Simulation summary

compound; symmetry; measured; theory; computed minimum direct band gap [eV]; density ρ [g/cc]; decomposition energy (negative if stable) [meV per atom]
BiSeI; No. 62; "density = 7.16 g/cm³ (298 K, X-ray); BiSeI (Pnma): smallest direct gap = 1.39 eV (film, room-temperature photoluminescence peak)"; HSE06+D3; 2.17; 7.53; -32